Simulation summary

With r2SCAN+rVV10, we obtain for Cd4BeTe5 [I-4, no. 82] a shear modulus of 17 GPa and a Young's modulus of 46 GPa.
Calculations on CsZr2Br9 [P2/c, no. 13] with GW (G0W0 from r2SCAN) yield a computed band gap of 4.85 eV.
Calculations on a ScIn2(010) slab [Cmmm, no. 65] with r2SCAN (remark: on (010), with the saddle 0.11 eV below the gas) yield a barrier to splitting gaseous H2O in r2SCAN of 0.00 eV.
Calculations on Mg2HgZnSe4 [I-42m, no. 121] with r2SCAN+rVV10 yield a density of 5.09 g/cm³, an energy above competing phases of 29 meV/atom and a cohesive energy of 3.09 eV/atom.
Calculations on CuAu-ordered CuInSe2 with r2SCAN yield a volume of 24.5 Å³ per atom. When CuInSe2 (I-42d) is measured, the volume is 24.30 Å³/atom (293 K, diffraction).
Calculations on Pt3TlAs [P4mm, no. 99] with r2SCAN+rVV10 yield a formation energy of -0.28 eV per atom.
With r2SCAN+rVV10, we obtain for GdN [Fm-3m] a density of 9.33 g/cm³, an energy above competing phases of -509 meV/atom, a cohesive energy of 6.41 eV/atom and a states at Fermi level of 0.03 per eV per atom. Measurements on it find a density of 9.1 g/cm³ (NaCl type).
Calculations on BaMo6O10 [Pnma, no. 62] with r2SCAN+U yield a volume of 12.7 Å³ per atom. When it is measured, the volume is 11.85 Å³/atom (diffraction).
With HSE06, as a correction to r2SCAN+rVV10, we obtain for a CuGa3As2Se2(001) slab [P-4m2, no. 115] an ionisation energy by HSE06 of 5.22 eV and an electron affinity by HSE06 at the most stable face of 4.06 eV.
Calculations on Nb5Bi [C2/m, no. 12] with r2SCAN yield a formation energy of 0.06 eV per atom.
With r2SCAN, we obtain for Mn14FeGa [Cmmm, no. 65] a volume of 14.3 Å³ per atom.
Calculations on Co3Fe4(PO4)6 [P-1] with r2SCAN+U yield a density of 3.93 g/cm³ and an energy above competing phases of -15 meV/atom.
With r2SCAN, we obtain for a Nb2OsB2(212) slab [P4/mnc, no. 128] a surface energy of 2.89 J/m².
With r2SCAN, we obtain for a Hf3Zn3O(311) slab [Fd-3m, no. 227] a surface energy of 1.70 J/m².
Calculations on a ZnTa2N4(100) slab [Fd-3m, no. 227] with r2SCAN yield a surface energy of 1.47 J/m².
Calculations on Tl5Al3Se8 [P-42m, no. 111] with r2SCAN+rVV10 yield a formation energy of -0.74 eV per atom.
With r2SCAN, against HSE06's band edges, we obtain for a Mn_i center in Sr2GeO4 [Pna2_1, no. 33] a defect's donor level, below the conduction-band bottom of 1.22 eV, a defect's acceptor level, above the valence-band top of 4.66 eV and a defect's deepest level, from the nearer band edge of 1.87 eV.
With r2SCAN+rVV10, we obtain for LiCeZnAs2 [P3m1, no. 156] a density of 5.62 g/cm³, an energy above competing phases of 17 meV/atom and a cohesive energy of 3.79 eV/atom.
Calculations on NaSrHfSbO6 [F-43m, no. 216] with r2SCAN yield a shear modulus of 108 GPa and a Young's modulus of 270 GPa.
Calculations on the (001) surface of FeRh6In3 [P21/m] with r2SCAN yield a surface energy of 1.65 J/m².
With r2SCAN, we obtain for the (100) surface of MgHgSi2P4 [I-4] a surface energy of 1.01 J/m².
With r2SCAN+rVV10, we obtain for YRh2Si [P6_3/mmc, no. 194] a density of 8.19 g/cm³, an energy above competing phases of 9 meV/atom, a cohesive energy of 6.28 eV/atom and a states at Fermi level of 0.33 per eV per atom.
With r2SCAN, we obtain for MgScSe2 [P4/mmm, no. 123] (treated as non-magnetic) a density of 4.59 g/cm³, a cohesive energy of 4.26 eV/atom and a states at Fermi level of 0.424 per eV per atom.
Calculations on bulk Janus 2H-MoSeS with optB86b-vdW yield a density of 5.99 g/cm³ and an energy above competing phases of 5 meV/atom.
Calculations on a Mg2ZnO3(130) slab [Immm, no. 71] with r2SCAN yield a surface energy of 0.99 J/m².
Calculations on Cu8Si [I4/mmm, no. 139] with revTPSS yield a net magnetic moment of 0.00 μB per atom.
Calculations on clinopyroxene CaZnGe2O6 with r2SCAN yield a depth of the self-trapped hole's level of 1.17 eV and a hole self-trapping energy of 0.465 eV.
Calculations on SrSb2O4 [C2/m, no. 12] with DD-r2SCANH with spin-orbit coupling yield an excess of the least direct gap over the band gap by DD-r2SCANH of 0.32 eV.
With HSEsol, we obtain for Ca7Sc16SnSe32 [C2/m] a computed band gap of 1.49 eV.
With r2SCAN+rVV10, we obtain for KSrTa2O6 [P4/mmm, no. 123] a formation energy of -3.13 eV per atom.
With r2SCAN, we obtain for a Sc16RuMo7O48(010) slab [Fmmm, no. 69] a surface energy of 0.88 J/m².
With r2SCAN+rVV10, we obtain for Y3InN [Pm-3m, no. 221] a computed band gap of 0.00 eV.